## ordered Mg₀.₄Cd₀.₂Zn₀.₄S (Imm2, No. 44)
PBEsol results
lowest optical phonon at the zone centre (negative if imaginary): 48.91 cm⁻¹
mean electronic relative permittivity: 5.259
long-wavelength refractive index (mean over directions): 2.293

## ordered SrZrS₀.₅Se₂.₅ (Amm2, No. 38)
PBE results
remark: doubtful
density of states within about 0.2 eV of the Fermi level: 0.146 states/eV per atom

## CuPt-ordered In₀.₅Ga₀.₅Sb (R3m, No. 160), at 4 GPa
LDA results
remark: without LO-TO splitting
top optical phonon: 236 cm⁻¹

## Tl₄SnS₄ (P4̄3m, No. 215)
PET-MAD-S 1.6 (machine-learned potential) results
volume: 30 Å³ per atom
experiment: Tl4SnS4 (P21/c): volume 28.52 Å³/atom (293 K, diffraction)

## MnTe (manganese monotelluride) (Cmc2₁, No. 36), +1.5% uniaxial strain along [010]
PBEsol results
longest distance from Te to its first shell of neighbours: 2.669 Å

## A15 triniobium germanide (Pm3̄n, No. 223), +2% biaxial strain in the (110) plane, other dimensions held
LDA results
calculated band gap: 0.0 eV
experiment: unstrained Nb3Ge (Pm-3n): band gap 0 eV (a metal, no gap)

## BaAl2ZrO6 (I-42m)
r2SCAN results
density: 5.861 g/cm³
mean distance to the nearest neighbour: 2.017 Å
lattice constant a: 5.312 Å
lattice constant c: 7.602 Å
mean distance from the Zr site to its 4 nearest neighbours: 2.130 Å

## PtNi3Si4 (R3), -3% biaxial strain in the (0001) plane
PBE results
volume: 12 Å³ per atom

## CdGeAs2 (Amm2)
PBE results
lattice constant a: 8.482 Å
lattice constant b: 8.387 Å
lattice constant c: 12.08 Å
density: 5.176 g/cm³
mean distance to the nearest neighbour: 2.518 Å
shortest distance from Ge to its first shell of neighbours: 2.454 Å
experiment: CdGeAs2 (I-42d): density 5.612 g/cm³ (X-ray)

## ordered Sn₀.₂₅Si₀.₂₅Ge₀.₅ (P3m1, No. 156), +3% uniaxial strain along [11-20]
LDA results
lattice constant a: 4.083 Å
lattice constant c: 6.715 Å
density: 4.908 g/cm³
mean distance to the nearest neighbour: 2.457 Å
shortest distance from Si to its first shell of neighbours: 2.403 Å
longest distance from Si to its first shell of neighbours: 2.555 Å

## cubic caesium lithium molybdate
PBE+U results
remark: without LO-TO splitting
top optical phonon: 896 cm⁻¹
experiment: highest zone-centre phonon 925 cm⁻¹ (single crystal, stimulated Raman scattering)

## KGeAsI2 (P-6m2), at 1.5 GPa
revPBE results
volume: 37 Å³ per atom